Computed values

K2SnBr3I3 (space group Fmm2) / GGA-PBE (remark: doubtful) / cell length b: 11.65 Å
FeCoF$_{4}$ (iron cobalt fluoride) (space group Cmmm), -1.6% [010] uniaxial strain / GGA-PBE / cell length b: 6.681 Å / ρ$_{calc}$: 4.332 g cm⁻³
TaNbO$_{5}$ (tantalum niobium oxide) (space group Pm), +1% [001] uniaxial strain / LDA (remark: doubtful) / cell length b: 3.804 Å / mean nearest-neighbor separation: 1.893 Å / minimum distance from O to its nearest neighbors: 1.838 Å
SnSiO4 (space group Fmmm), at 6 GPa / GGA-PBE / cell length b: 13.08 Å / unit-cell parameter c: 14.59 Å / ρ$_{calc}$: 2.649 g cm⁻³ / mean nearest-neighbor separation: 1.699 Å / average Sn-site bond length (4 nearest neighbors): 1.882 Å
alpha-NaOH (space group Cmcm) / GGA-PBE (remark: doubtful) / cell length b: 11.47 Å / mean nearest-neighbor separation: 1.426 Å; vs measured: b = 11.378 Å (294 K, X-ray diffraction, on the paper's own axes)
Ge$_{2}$STe (space group Cm), ε$_{biax}$ = -2% in the (001) plane / r²SCAN / cell length b: 3.922 Å / unit-cell parameter c: 13.53 Å / ρ$_{calc}$: 5.226 g cm⁻³ / mean nearest-neighbor separation: 2.591 Å / minimum distance from Te to its nearest neighbors: 2.774 Å / maximum first-shell bond length around tellurium: 3.244 Å
CdSnO$_{2}$ (cadmium tin oxide) (space group Pm) / PBE+D3(BJ) (remark: doubtful) / cell length b: 3.921 Å / unit-cell parameter c: 9.405 Å
orthorhombic CaCl$_{2}$ (space group Pnnm), ε$_{biax}$ = +1.2% in the (010) plane / GGA-PBE (remark: doubtful: the cell may not be fully relaxed) / cell length b: 6.399 Å / ρ$_{calc}$: 2.094 g cm⁻³ / mean nearest-neighbor separation: 2.772 Å / minimum distance from Cl to its nearest neighbors: 2.772 Å / maximum first-shell bond length around chlorine: 2.773 Å / strain perpendicular to the (010) plane: -1.596 %; vs measured: CaCl2 (Pnnm): a = 6.261, b = 6.429, c = 4.167 Å (298 K, X-ray powder diffraction, on the paper's own axes); unstrained CaCl2 (Pnnm): density 2.1 g/cm³ (298 K)
Ag3CuAu8 (space group C222) / r²SCAN (remark: doubtful) / cell length b: 9.736 Å
CuGaBr4 (space group C2/m), +0.5% uniaxial strain along [010] / PBE+D3(BJ) / cell length b: 3.772 Å / unit-cell parameter c: 6.457 Å / ρ$_{calc}$: 5.084 g cm⁻³ / mean nearest-neighbor separation: 2.553 Å / minimum distance from Cu to its nearest neighbors: 2.620 Å / maximum first-shell bond length around copper: 2.653 Å
AlBP2 (space group Amm2) / rev-vdW-DF2 (remark: doubtful) / cell length b: 6.861 Å